| crystal | symmetry | system | method | volume [Å³/atom] | measured |
|---|---|---|---|---|---|
| ZrCr4N5 | I4/mmm | - | PET-OMat-S (machine-learned potential) | 9.8 | - |
| La2Ti2O7 pyrochlore | - | under biaxial strain of +2% in the (001) plane | PET-OMAD-S (machine-learned potential) | 13.1 | unstrained La2Ti2O7 (P21): volume 12.65 Å³/atom (diffraction) |